Calculated properties

cubic Ni2AgSn [No. 225] by DFT-LDA -> E_f -0.02 eV per atom
Pb2MgSe2Te [I4/mmm] by GGA-PBEsol -> E_f -0.64 eV per atom
L12 ScAl3 [Pm-3m] by PET-OMat-S (machine-learned potential) -> E_f -0.45 eV per atom; vs measured: formation enthalpy -174 kJ/mol, or -0.451 eV/atom (L12 ordered cubic, 300 K)
rock-salt ScSe [Fm-3m] by GGA-PBEsol -> E_f -1.67 eV per atom
Hf2MoNbN4 [I-4m2] by vdW-DF2 (remark: doubtful: it includes the strain energy of another functional's geometry) -> E_f -1.25 eV per atom
cubic Sc4NiPd3Sb4 [No. 215] by GGA-PBEsol -> E_f -1.04 eV per atom
LiGaAs [P63/mmc] by GGA-PBEsol -> E_f -0.33 eV per atom
YTaO4 [I-4m2] by r²SCAN (remark: doubtful: it includes the strain energy of another functional's geometry) -> E_f -3.46 eV per atom; vs measured: YTaO4 (M' monoclinic, P2/c): formation enthalpy -2067 kJ/mol (powder, 298 K, oxide melt solution calorimetry with literature oxide enthalpies)
hexagonal TaInS2 [No. 187] by PET-OMat-S (machine-learned potential) -> E_f -0.88 eV per atom
trigonal SrSn2Sb2 [No. 164] by PET-MAD-S 1.6 (machine-learned potential) -> E_f -0.34 eV per atom
Sc4AsP3 [Pm-3m] by PET-OMAD-S (machine-learned potential) -> E_f -1.51 eV per atom
HfW3Al2C2 [P3m1] by revPBE -> E_f -0.21 eV per atom
cubic trilithium antimonide [No. 225] by r²SCAN -> E_f -0.75 eV per atom
half-Heusler VFeSb by GGA-PBEsol -> E_f -0.27 eV per atom
monoclinic LaYCu2O4 [No. 10] by MACE-MPA-0 (machine-learned potential) -> E_f -2.48 eV per atom
rhombohedral NaPCO [No. 160] by DFT-LDA -> E_f -0.49 eV per atom
TiWN [P3m1] by r²SCAN -> E_f -0.85 eV per atom
TiCu2Al [Fm-3m] by PET-OMAD-S (machine-learned potential) -> E_f -0.32 eV per atom
VNbN2 [P-6m2] by GGA-PBEsol -> E_f -1.23 eV per atom
alpha-caesium chloride by GGA-PBEsol -> E_f -2.00 eV per atom; vs measured: formation enthalpy -2.2921 eV/atom (single crystal, 298.15 K)
hexagonal TaMoC2 [No. 187] by GGA-PBEsol -> E_f -0.25 eV per atom
ZrVN2 [R-3m] by GGA-PBEsol -> E_f -1.51 eV per atom
cubic ordered Na1.75Li0.25Se [No. 215] by PET-OMat-S (machine-learned potential) -> E_f -1.08 eV per atom
hexagonal TaMoN2 [No. 187] by r²SCAN -> E_f -0.81 eV per atom
AlB2-type zirconium boride [No. 191] by GGA-PBE -> E_f -1.02 eV per atom; vs measured: formation enthalpy -326.6 kJ/mol (AlB2 type (C32))
half-Heusler TiNiGe [No. 216] by PET-OMat-S (machine-learned potential) -> E_f -0.67 eV per atom
trigonal MgCdBeS3 [No. 156] by GGA-PBEsol -> E_f -0.93 eV per atom
trigonal PtCuAl [No. 156] by GGA-PBE (remark: doubtful: it includes the strain energy of another functional's geometry) -> E_f -0.34 eV per atom
half-Heusler LuPtSb [F-43m] by DFT-LDA -> E_f -1.19 eV per atom
trigonal La3CdHg2 [No. 164] by PET-MAD-S 1.6 (machine-learned potential) -> E_f -0.50 eV per atom
trigonal TiMo3Al2C2 [No. 156] by r²SCAN -> E_f -0.40 eV per atom
AuNi2Si [Fm-3m] by SevenNet-0 (machine-learned potential) -> E_f -0.14 eV per atom